First-principles data

| formula | symmetry | experiment | method | remark | result |
|---|---|---|---|---|---|
| dolomite CaMgC2O6 | R-3 | highest zone-centre phonon = 1441 cm⁻¹ (295 K, Raman) | GGA-PBEsol | without LO-TO splitting | highest Γ-point phonon frequency 1442 cm-1 |
| NaBiS2 | #166 | - | PET-OMAD-S (machine-learned potential) | - | volume 23.5 Å^3/atom |
| ScAlN2 | #156 | - | GGA-PBEsol | - | hole effective mass (harmonic mean over directions) 2.904 mₑ |
| TiCl2 | #225 | - | revPBE | - | magnetic moment per atom 0.67 μB per atom |